Calculated properties

orthorhombic perovskite yttrium orthoscandate, Sb-on-Sc substitution, 1 in 8 by hybrid DFT (HSE06) → calculated largest energy gap near the Fermi level 3.276 eV, calculated electronic gap between occupied and empty levels 3.276 eV; vs measured: YScO3 (phase not stated): band gap 5.8 eV (film, co-sputtered on Ge)
AlCu, (010) thin film, about 8 Å thick (on the ordered crystal's own axes), with Ti for the outermost Al by HISS → workfunction 4.66 eV
FrLuSe2 (R-3m), (11-20) surface, 6.2 Å film by hybrid DFT (HSE06) → ionization potential 4.23 eV
Pd3Ag(0001) surface (P63/mmc), 4.6 Å film by vdW-DF-cx → density of states N(E) averaged over approximately EF ± 0.2 eV 1.447 states/eV per atom
HfTa4C5 (I4/m), (110) surface, 10.0 Å film by hybrid DFT (HSE06) → calculated energy gap 0.00 eV
ordered Mg0.4Zn0.6S0.2Te0.8(11-20) surface (R3m), 8.6 Å film by DFT (r2SCAN) → CBM depth below vacuum 3.09 eV
ordered Cd0.75Hg0.25Se (Amm2) by DFT (r2SCAN) → formation enthalpy -0.62 eV per atom
ordered Hf0.5Ti0.5Zn (P4/mmm), Sc-on-Ti substitution, 1 in 8 by DFT-PBEsol → substitution energy E_sub -0.16 eV
In2GaP3 (Pmm2), neutral In vacancy defect (site 1 of 3), 24-atom cell, from the pure elements by PET-OMat-S (machine-learned potential) → formation energy 3.95 eV
TiPdGe (P-62m) by mBEEF → cell volume per atom 15.3 Å³/atom; vs measured: volume 15.52 Å³/atom (293 K, diffraction)
monazite-type lanthanum orthovanadate, Y-on-La substitution, 1 in 4 by DFT (r2SCAN) → lattice constant a 6.698 Å, length of lattice vector b 7.212 Å, cell parameter along the c axis 8.335 Å, mean dopant–neighbour distance over the 9 closest atoms 2.517 Å, ΔV_atom/V_atom -2.755 %
copper aluminum selenide (P42/m) by GW (G₀W₀@PBEsol) → calculated energy gap 3.49 eV; vs measured: CuAlSe2 (I-42d): band gap 2.67 eV (direct)